As measured, undoped Ba2ScSbO6 (Fm-3m) has a band gap of 4.2 eV (powder, diffuse reflectance). We ran RPBE on a neutral O vacancy (next to 2 Sb) in Ba2ScSbO6 (P4/mmm) (40-atom cell) and found that its computed largest gap near EF is 1.007 eV and its computed energy gap between occupied and unoccupied states is 1.007 eV.
When the hexagonal As1 Ni2 Sb1(11-20) surface (P-6m2) (3.8-Å-thick slab) is calculated with r²SCAN, the γ_surf is 0.66 J m-2.
We ran GLLB-SC on In3GaP4 (P-43m) and found that its conduction-band effective mass is 0.10 m_e.
We ran GGA-PBEsol on the rhombohedral Cd1 S2 Zn1(11-20) surface (R3m) (5.9-Å-thick slab) and found that its electron affinity is 3.92 eV.